Computed values

Compound	Symmetry	System	Theory	Remark	Result	lab value
cubic cesium antimonide	-	+2.4% (110) biaxial strain	PBE	-	energy relative to the unstrained cell 3.300 meV/atom; mean in-plane stress, positive in tension 0.422 GPa	-
Sb2O2ClBr	-	sheet, in-plane uniaxial ε = +4.8%, ⊥ shortest lattice translation	HSE06@PBE	-	calculated band gap 2.8 eV	-
ordered W0.25Mo0.75Se2	Pmm2, orthorhombic	-	r2SCAN+rVV10	doubtful: the result may have an error that comes from the set-up or the analysis	electron effective mass 0.88 m_e	-
tetragonal lanthanum oxychloride	P4/nmm, tetragonal	-	GW (G0W0@PBE)	-	calculated band gap 6.4 eV	-
Ga2AlP3	I-4m2, tetragonal	-	PBE	-	lattice constant a 3.895 Å; lattice constant c 16.50 Å; density 3.442 g/cm³; mean distance to the nearest neighbour 2.382 Å; shortest distance from P to its first shell of neighbours 2.380 Å; longest distance from P to its first shell of neighbours 2.388 Å	-
NbWSi4	F222, orthorhombic	-	PBEsol	-	volume 14 Å³/atom	-
wurtzite gallium arsenide	-	-	PBE	-	lowest optical phonon at the zone centre (negative if imaginary) 54.96 cm⁻¹	-
Pb5C4Ge	R3m, rhombohedral	P = 1.5 GPa	LDA	-	lattice constant a 3.773 Å; lattice constant c 48.32 Å; density 9.673 g/cm³; mean distance to the nearest neighbour 2.302 Å; shortest distance from C to its first shell of neighbours 2.237 Å; longest distance from C to its first shell of neighbours 2.302 Å	-
VNiF	R3m	-0.75% biaxial strain in the (0001) plane	PBEsol	-	density of states within about 0.2 eV of the Fermi level 0.881 states/eV per atom; mean Fermi velocity 2.847 10⁵ m/s; energy relative to the unstrained cell 0.888 meV/atom; mean in-plane stress, positive in tension -2.490 GPa	-
K6Si2O7	P2_1/c, monoclinic	P = 8 GPa	PBE	-	volume 15 Å³/atom	K6Si2O7 (P21/c) at ambient pressure: volume 17.05 Å³/atom (diffraction)
Sc3InAl2N6	Cm, monoclinic	-	PBEsol	-	electron effective mass 0.29 m_e	-
AgIn3	I4/mmm	+2% biaxial strain in the (001) plane	PBEsol	-	volume 23 Å³/atom	-
double perovskite MgLa2ZrO6	-	uniaxially strained by +1.5% along [100]	MACE-MPA-0 (machine-learned potential)	-	energy relative to the unstrained cell 1.786 meV/atom; uniaxial stress, positive in tension 2.822 GPa	-
Ge3Si2C	Imm2, orthorhombic	uniaxially strained by +3% along [001]	GFN1-xTB (tight binding)	-	density of states within about 0.2 eV of the Fermi level 0.035 states/eV per atom; energy relative to the unstrained cell 4.845 meV/atom; uniaxial stress, positive in tension 2.760 GPa	-
willemite-II silicon nitride	I-43d, cubic	uniaxially strained by +0.75% along [111]	GFN1-xTB (tight binding)	-	calculated smallest direct gap 4.846 eV	unstrained Si3N4 (γ, spinel, Fd-3m): band gap 5.05 eV (direct)
KB3C5	Amm2, orthorhombic	-	PBEsol	-	density 1.722 g/cm³; mean distance to the nearest neighbour 1.631 Å; lattice constant a 5.421 Å; lattice constant b 4.911 Å; lattice constant c 9.530 Å; mean distance from the K site to its 12 nearest neighbours 3.106 Å	-
Sc2AlN3	P-3m1, trigonal	lattice fixed to that of Sc2GaN3	GW (G0W0@PBE)	-	calculated band gap 1.4 eV	-
CaTi2SnS6	P4/mmm, tetragonal	-	PBE	-	density 3.479 g/cm³; mean distance to the nearest neighbour 2.565 Å; lattice constant a 4.738 Å; lattice constant c 9.502 Å; mean distance from the Ca site to its 12 nearest neighbours 3.349 Å	-
CSi3	P-4m2, tetragonal	-	r2SCAN	-	density of states within about 0.2 eV of the Fermi level 0.101 states/eV per atom	-
CaSn2CdO4	Pm	at 3 GPa	LDA	-	longest distance from O to its first shell of neighbours 2.797 Å; change in volume -4.926 %	-
La2FeGaO6	R-3	on the lattice of La2FeAlO6	r2SCAN	-	largest spin moment on one atom 4.094 μB	-
RuNiGe2	P2_1/m, monoclinic	-1.2% (001) biaxial strain	PBEsol	-	volume 14 Å³/atom	-
cubic strontium titanate	-	uniaxially strained by -4.5% along [111]	r2SCAN	-	energy relative to the unstrained cell 24.75 meV/atom; uniaxial stress, positive in tension -14.62 GPa	-
quartz (silica)	P3_221, trigonal	+2% (0001) biaxial strain, out-of-plane dimension fixed	PBE	-	mean distance to the nearest neighbour 1.626 Å; shortest distance from Si to its first shell of neighbours 1.626 Å; longest distance from Si to its first shell of neighbours 1.628 Å	-